Q: What does diode avalanche simulation with ionisation coefficients from HSE06-matched PBE bands and PBE phonons give for 1.15 µm of AlGaP2, doped to 1e15 cm⁻³?
A: The reverse breakdown voltage V$_{BR}$ is 64.5 V.

Task: estimate the r2SCAN+U result for B$_{2}$FeInO$_{6}$ (No. 148).
Answer: calculated density 4.91 g cm⁻³ and energy above the convex hull of competing phases 3 meV per atom

Task: estimate the PBE result for CrB-type GeSr.
Answer: E$_{f}$ -0.62 eV/atom

Q: What does PBEsol give for TbNi3ZnSn (R3m)?
A: The calculated density is 9.78 g cm⁻³ and the N(E$_{F}$) is 0.80 per eV per atom.

Q: What does PBE give for the (1 1 1) facet of C15 Os$_{2}$Th?
A: The surface energy σ is 2.00 J m-2.

Q: What does r2SCAN give for α-Si$_{3}$Ta$_{5}$ (No. 140)?
A: The net magnetic moment μ is 0.00 μ_B/atom.

Task: estimate the r2SCAN result for PdTa$_{2}$ (No. 129).
Answer: net magnetic moment μ 0.00 μ_B/atom

Task: estimate the r2SCAN+rVV10 result for SrAlH4I (P4/n).
Answer: net magnetic moment μ 0.00 μ_B/atom

Q: What does r2SCAN+U give for BiMn$_{2}$O$_{6}$ (No. 162)?
A: The V/N is 11.1 Å^3/atom.

Q: What does r2SCAN+rVV10 give for BaNa$_{2}$SiTe$_{4}$ (No. 121)?
A: The net magnetic moment μ is 0.00 μ_B/atom.

Q: What does r2SCAN give for BCo$_{2}$GdNi$_{2}$ (No. 35) (remark: the magnetic order is undecided)?
A: The max. atomic moment is 7.16 μ_B, the net magnetization is 0.79 T, the absolute spin polarisation at the Fermi level is 63 % and the min(E$_{non}$-FM) − E$_{FM}$ is -35 meV per magnetic atom.

Task: estimate the r2SCAN result for K2Cu9S6 (Pm).
Answer: E$_{f}$ -0.45 eV/atom

Task: estimate the DFT code (r2SCAN) result for WS$_{2}$ doped to 10^20.5 cm⁻³ with niobium, grown at 1100 °C in 10^−3 bar of hydrogen with the anion chemical potential a fraction 0.8 of the way from the anion-poor to the anion-rich limit, and subsequently annealed at 775 °C (remark: hydrogen from H2 or its compound with the anion, whichever gives it the lower chemical potential).
Answer: log₁₀ of the valence-band hole concentration in cm⁻³ 20.50, decimal logarithm of the solubility in atoms per cubic centimetre 20.87 and supersaturation of the dopant -0.277 eV

Q: What does PBEsol give for B$_{6}$CrV$_{2}$ (No. 191) (remark: the magnetic order is undecided)?
A: The net magnetic moment μ is 0.00 μ_B/atom.

Q: What does r2SCAN+rVV10 give for As$_{2}$Ba$_{2}$HgRu$_{2}$ (No. 38)?
A: The calculated density is 7.54 g cm⁻³, the energy above the convex hull of competing phases is 74 meV per atom, the E$_{coh}$ is 4.27 eV/atom and the N(E$_{F}$) is 0.61 per eV per atom.

Task: estimate the r2SCAN result for B$_{8}$CaLi$_{6}$O$_{16}$ (No. 3).
Answer: ε$_{elec}$ from r2SCAN 2.85

Task: estimate the HSE06 result for AlLiS$_{2}$ (No. 156).
Answer: computed direct gap E$_{g}$^dir 2.68 eV

Q: What does r2SCAN+rVV10 give for BPSe$_{4}$ (No. 82)?
A: The V/N is 22.5 Å^3/atom.

Task: estimate the r2SCAN result for Rb2BaCaF6 (P21).
Answer: calculated density 3.81 g cm⁻³ and E$_{coh}$ 4.73 eV/atom

Q: What does the study of doping limits (r2SCAN, against HSE06's band edges) give for Ba$_{2}$CuO$_{4}$Sc (No. 123)?
A: The p-type doping limit relative to the valence band maximum is 0.48 eV and the n-type Fermi-level pinning position below the conduction band edge is 0.70 eV.

Task: estimate the r2SCAN result for RbVO3 (Pbcm).
Answer: V/N 17.2 Å^3/atom
In the lab, it shows a volume of 17.18 Å³/atom (diffraction).

Task: estimate the Quantum ESPRESSO (PBE) result for 20 µm of 2H-C, doped to 2e15 cm⁻³.
Answer: reverse breakdown voltage V$_{BR}$ 4740 V, drift velocity of electrons at the breakdown electric field 1.52 10⁷ cm/s and hole ionization threshold 6.40 eV

Q: What does r2SCAN+rVV10 give for Cs$_{6}$O$_{5}$Pb$_{2}$ (No. 12)?
A: The depth of the in-gap state of the self-trapped hole is 0.90 eV and the STH binding energy is 0.35 eV.

Task: estimate the PBE result for the (0 0 1) facet of BaPb$_{2}$Rh$_{2}$ (No. 139).
Answer: surface energy σ 0.46 J m-2

Task: estimate the VASP (PBEsol) result for beryllium-doped CuGaS$_{2}$ with a dopant concentration of 10^17.5 cm⁻³, annealed at 375 °C after growth at 950 °C, an anion share of 1, a copper share of 1 and a hydrogen partial pressure of 10^−1.5 bar (remark: hydrogen from H2 or its compound with the anion, whichever gives it the lower chemical potential).
Answer: common logarithm of the compensating charge per cubic centimetre 18.16 and supersaturation of the dopant -0.808 eV

Q: What does a fit to the RPA's screening (on r2SCAN's bands) give for Br$_{3}$CdPb (No. 148)?
A: The screening parameter is 1.15 Å⁻¹.

Task: estimate the VASP (mBJ) result for 20 µm of 2H-SiC, doped to 4e15 cm⁻³.
Answer: reverse breakdown voltage V$_{BR}$ 2050 V, E(α$_{n}$ = 10⁴ cm⁻¹) 2.09 MV/cm, drift velocity of electrons at the breakdown electric field 1.13 10⁷ cm/s and hole ionization threshold 4.67 eV

Q: What does HSE (33% exact exchange) defect energies in mass action give for GaAs with 10^18.3 beryllium dopant atoms per cubic centimetre, synthesized at 600 °C with the anion share set to 0.5?
A: The log₁₀ of the valence-band hole concentration in cm⁻³ is 18.30 and the supersaturation of the dopant is -0.438 eV.

Task: estimate the r2SCAN result for thorite (O$_{4}$SiTh).
Answer: V/N 13.5 Å^3/atom
In the lab, O4SiTh (I41/amd) shows a volume of 13.43 Å³/atom (diffraction).

Q: What does r2SCAN give for AlGeZr$_{2}$ (No. 38)?
A: The net magnetic moment μ is 0.00 μ_B/atom.

Q: What does PBE give for H in Al–2500 ppm Sc at 150 °C?
A: The migration energy is 0.152 eV and the trap-site binding energy is 0.223 eV.

Task: estimate the r2SCAN result for LaPd$_{2}$Si (No. 62).
Answer: net magnetic moment μ 0.00 μ_B/atom